DFT results

formula	space group	system	expt.	functional	volume [Å³/atom]
AgAl₅Cu	P6̄m2	-	-	SevenNet-0 (machine-learned potential)	16.0
BaLa₂O₆Zr	P2₁/c	uniaxially strained by -3% along [010]	-	GGA-PBEsol	16.8
HfSeSi	P4/nmm	-	volume 18.27 Å³/atom (diffraction)	r²SCAN	18.1
In6AlP3Sb4	R3m	-	-	GGA-PBE	31.1
Cr5B3	I4/mcm	-1.2% uniaxial strain along [001]	unstrained Cr5B3 (I4/mcm): volume 9.91 Å³/atom (diffraction)	PET-OMAD-S (machine-learned potential)	8.9
Be₃MgO₄	I4̄2m	-0.5% (100) biaxial strain	-	GGA-PBE	8.1
PtAgRhAl	Pmmm	-	-	DFT-LDA	14.4
HfSe₄Zr	R3̄m	-	-	GGA-PBEsol	21.0